Calculated properties

HSEsol predicts that CuAgHgSiSeTe3 (P1) has a computed lowest direct bandgap of 0.600 eV.

HSE gives rhombohedral NbKO3 (uniaxially strained by +0.5% along [1-100]) (remark: doubtful: the cells may differ in a second way, such as a distortion that only some of them made, so their differences needn't come from the stated change) a computed lowest direct bandgap of 4.643 eV.

PET-OMat-S (machine-learned potential) gives ZrHfBa2O6 (P4/mmm) ((001)-plane biaxial strain: -1.6%) an energy difference ΔE with respect to the unstrained lattice of 8.440 meV atom⁻¹ and a mean in-plane normal stress in the tension-positive convention of -5.825 GPa.

HISS gives NiLaSi2 (R-3m) an electronic density of states near the Fermi level (within about 0.2 eV) of 0.291 states/eV per atom and a ⟨v_F⟩ of 7.205 10⁵ m/s.

GGA-PBEsol predicts that zinc-blende ZnS (F-43m) (-1% uniaxial strain along [001]) has a V/N of 19 Å^3/atom. Measurements on unstrained ZnS (F-43m) find a volume of 19.84 Å³/atom (diffraction).

HSEsol gives AuPtAg10 (Fmmm) ((100)-plane biaxial strain: -1.5%) a computed band-gap energy of 0.0 eV.

rVV10 predicts that CBiO3 (R-3m) has a V/N of 14 Å^3/atom.

PET-OMAD-S (machine-learned potential) gives SnSi3 (P-3m1) (uniaxially strained by +3% along [0001]) an orientation-averaged phonon thermal conductivity at 300 K of 33.24 W m⁻¹ K⁻¹, a lattice thermal conductivity κ_⊥ (normal to c) at 300 K of 39.06 W m⁻¹ K⁻¹, a lattice thermal conductivity κ_L along c at 300 K of 21.60 W m⁻¹ K⁻¹ and a mean phonon thermal conductivity κ_ph at 300 K, excluding phonon-isotope scattering of 36.77 W m⁻¹ K⁻¹.

HSE12s gives ZrIr2Zn (P4/mmm) a computed band-gap energy of 0.0 eV.

optB88-vdW predicts that WNb2Si6 (C222) has an electronic density of states near the Fermi level (within about 0.2 eV) of 0.309 states/eV per atom.

r²SCAN gives Li2O (Fm-3m) ((110) plane strained biaxially by +2.4%, remaining dimensions unchanged) an energy difference ΔE with respect to the unstrained lattice of 5.996 meV atom⁻¹ and a mean in-plane normal stress in the tension-positive convention of 4.754 GPa.

GGA-PBEsol predicts that ScAsO4 (P2/c) has a ΔE_f of -2.3 eV per atom.